Simulation summary

Task: estimate the rSCAN result for Li5TaO5 in C2/m (+1.6% uniaxial strain along [100], other dimensions held) (remark: doubtful).
Answer: hole effective mass (harmonic mean over directions) 1.839 m_e

Q: What does DFT-PBEsol give for a 2D sheet of TiSeTe?
A: The DOS within ~0.2 eV of EF is 0.447 states/eV per atom and the average two-dimensional elastic modulus E2D is 49.83 N/m.

Q: What does DFT-PBE give for ordered TiW0.5Mo0.5Al6 in #139 (remark: doubtful: it includes the strain energy of another functional's geometry)?
A: The ΔEf is -0.3 eV per atom.

Q: What does RPBE+D3 give for Ga-I ((001) in-plane biaxial strain of -2.4%)?
A: The atomic volume is 20 Å³ per atom.
In experiments on unstrained Ga (Cmce), the volume is 19.47 Å³/atom (diffraction).

Q: What does DFT-PBE give for Li8HfO6 in R-3 (+1% uniaxial strain along [0001])?
A: The atomic volume is 9 Å³ per atom.

Task: estimate the SevenNet-l3i5 (machine-learned potential) result for Li2TaNbO6 in R3 (+0.75% biaxial strain in the (0001) plane).
Answer: strain energy 1.188 meV/atom and mean in-plane stress σ∥ (positive = tensile) 2.164 GPa

Task: estimate the DFT-PBEsol result for zinc-blende InSb in F-43m.
Answer: atomic volume 35 Å³ per atom
Experimentally, it has a volume of 33.98 Å³/atom (diffraction).

Q: What does DFT (LDA) give for Y3C2Br in P-3m1 (+0.75% biaxial strain in the (0001) plane)?
A: The lowest zone-center optical phonon frequency (negative if imaginary) is -155.8 cm^-1.

Q: What does DFT-PBEsol give for FeIn2S4 in Fd-3m (+1.2% uniaxial strain along [001])?
A: The computed band-gap energy is 0.0 eV.
Measurements on unstrained FeIn2S4 (alloy, Fd-3m) find a band gap of 1.45 eV (80 K, optical transmission).

Q: What does vdW-DF2 give for β-AlGaO3 (ε_biax = -3% in the (001) plane, all other strains zero)?
A: The computed band-gap energy is 4.0 eV.
Experiment gives AlGaO3 (alloy, R-3c) a band gap of 6.45 eV (film, XPS energy-loss onset).

Task: estimate the DFT-PBE result for simple cubic Sn.
Answer: compression modulus 47 GPa
When Sn (β, I41/amd) is measured, the bulk modulus is 55.081 GPa (isothermal).

Q: What does DFT-PBEsol give for ordered Zr0.8Hf0.2O2 in #166 ((0001) in-plane biaxial strain of +2%)?
A: The average electron effective mass is 0.84 m_e.